DFT results

GaBNP (P3m1) was studied in LDA, where its computed direct band gap equals 0.464 eV.
Tl2ZrCl4IBr (Cm) (biaxial ε∥ = +1.5%, (001) plane) was studied in PBEsol, where its computed direct band gap equals 2.588 eV.
Na2YBiTe3Se (Pm) (+1% biaxial strain in the (010) plane) was studied in HISS, where its computed direct band gap equals 2.490 eV.
Within GW (G0W0 from HSE06), Be4TeO7 (F-43m) is found to have a computed direct band gap of 5.169 eV.
Within mBJ, Li2GaBS4 (I-4) is found to have a computed direct band gap of 4.489 eV.
Ca2MgSe3 (Immm) was studied in PBEsol, where its computed direct band gap equals 2.455 eV.
Within r²SCAN, Be2SSe (I-42d) (-0.8% uniaxial strain along [100]) is found to have a computed direct band gap of 3.308 eV.
PbSb2O6 (C2/m) was studied in evGW0@r2SCAN, where its computed direct band gap equals 4.500 eV.
Within PBE0, InSbO3 (R3m) is found to have a computed direct band gap of 5.671 eV.
ordered Ge0.625Si0.375 (R3m) was studied in SCAN+rVV10, where its computed direct band gap equals 0.878 eV.
Within r2SCANh, CsTlPb2Cl6 (R3) is found to have a computed direct band gap of 3.698 eV.
Within PBEsol, Cu2InGaS4 (I-4) (+1.8% [001]/[110] shear strain) is found to have a computed direct band gap of 0.385 eV.
Within SCAN0, CsAg2Cl3 (Immm) is found to have a computed direct band gap of 4.602 eV.
Zn2STe (P-4m2) (+1.6% uniaxial strain along [001], other dimensions held) was studied in HSE06, where its computed direct band gap equals 1.872 eV.
ScGaAl2N4 (R3m) (+1.5% biaxial strain in the (0001) plane) was studied in HSE06, where its computed direct band gap equals 3.782 eV.
MgZn2O3 (Immm) was studied in HSE06, where its computed direct band gap equals 4.232 eV. As measured, MgZn2O3 (alloy, P63mc) has a band gap of 3.99 eV (film, optical transmission).
Cs2Ge2O3 (R-3m) (on the lattice of Cs2Sn2O3) was studied in r2SCAN0, where its computed direct band gap equals 2.111 eV.
Rb3BAs2 (C2/c) (external pressure of 3 GPa) was studied in HSE06, where its computed direct band gap equals 2.425 eV.
Within HSE06+D3(BJ), HfSn2S3Se3 (P3m1) is found to have a computed direct band gap of 1.982 eV, a reciprocal of the direction-averaged inverse hole effective mass of 0.338 m0, a VRH shear modulus G of 27.93 GPa, a VRH Young's modulus of 68.74 GPa, an elastic tensor component C11 of 137.0 GPa and an elastic tensor component C12 of 32.87 GPa.
BeHg2Zn2Se5 (I-4m2) (uniaxially strained by +2.4% along [100], zero transverse strain) was studied in HSE06, where its computed direct band gap equals 1.224 eV, its strain energy Es equals 4.081 meV atom⁻¹ and its σ_uniaxial (tensile > 0) equals 2.219 GPa.
Within M06-SX, Mg5ZnO6 (R32) (+1% (0001) biaxial strain, out-of-plane dimension fixed) is found to have a computed direct band gap of 4.701 eV.
InAl2NP2 (Cm) was studied in HISS, where its computed direct band gap equals 1.146 eV.
Within r2SCANh, GeSi2 (P-3m1) (+1% (0001) biaxial strain, out-of-plane dimension fixed) is found to have a computed direct band gap of 1.779 eV.
Al7N3Sb4 (R3) (at the lattice parameters of Ga7N3Sb4) was studied in AM05, where its computed direct band gap equals 0.921 eV.